Computed values

In the lab, unstrained IrNb (P4/mmm) shows a volume of 15.66 Å³/atom (diffraction). When CuAu-type IrNb (biaxially strained by +1.6% in the (110) plane) is calculated with vdW-DF-cx, the mean atomic volume is 16 Å³/atom.
When Sc$_{3}$GeTe$_{2}$ [P$\bar{3}$m1] (using the Y$_{3}$GeTe$_{2}$ cell parameters) is calculated with HISS+SOC, the calculated band gap is 0.0 eV.
When ordered Ge$_{0.5}$Si$_{0.5}$O$_{2}$ [Cmmm] (at 16 GPa) is calculated with PET-OMAD-S (machine-learned potential), the average κ$_{L}$ at 300 K is 72.05 W/m·K and the mean phonon thermal conductivity κ$_{ph}$ at 300 K, excluding phonon-isotope scattering is 77.31 W/m·K.
We ran DFT-r2SCAN on Sn$_{3}$Ge$_{2}$Pb [I$\bar{4}$m2] and found that its min. optical phonon freq. at Γ (imag. as negative) is 31.64 cm-1.
We ran MACE-MPA-0 (machine-learned potential) on CdZrSeO6 [P312] and found that its E$_{form}$ is -1.7 eV per atom.
We ran r²SCAN+SOC on ZrCaGeO$_{5}$ [C2/c] (biaxially strained by +0.8% in the (001) plane) and found that its E$_{strain}$ is 1.106 meV atom⁻¹ and its average in-plane stress (σ$_{xx}$ + σ$_{yy}$)/2 (tensile > 0) is 1.635 GPa.
We ran DFT-r2SCAN on Rh$_{7}$Ti [Fm$\bar{3}$m] and found that its intrinsic resistivity at 300 K is 8 micro-ohm cm.
When ordered BaYAgSTe$_{0.5}$Se$_{1.5}$ [Cm] is calculated with DFT-PBEsol, the effective mass of electrons is 0.57 m_0.
We ran DFT-r2SCAN on Sc$_{2}$GeSe [R$\bar{3}$m] (using the Sc$_{2}$GeS cell parameters) and found that its density of states within about 0.2 eV of the Fermi energy is 0.177 states/eV per atom, its average Fermi velocity is 5.955 10⁵ m/s, its orientationally averaged unscreened plasma frequency is 2.846 eV, its ħω_p,ab is 2.960 eV, its free-carrier plasma energy in the c direction is 2.605 eV and its direction-averaged ρλ is 37.90 10⁻¹⁶ Ω m².
When GeSbSe$_{3}$ [R3m] is calculated with r²SCAN+rVV10, the density of states within about 0.2 eV of the Fermi energy is 0.516 states/eV per atom, the Hill shear modulus is 10.02 GPa, the E$_{Hill}$ is 27.50 GPa, the single-crystal elastic constant C11 is 73.79 GPa, the single-crystal elastic constant C12 is 47.53 GPa and the single-crystal elastic constant C13 is 18.99 GPa.
We ran GFN1-xTB (tight binding) on Al$_{4}$BP$_{5}$ [R3m] and found that its mean atomic volume is 20 Å³/atom.
When yttrium dialuminide [P6/mmm] (biaxially strained by +2% in the (0001) plane) is calculated with DFT (LDA) (remark: doubtful), the E$_{strain}$ is 7.895 meV atom⁻¹.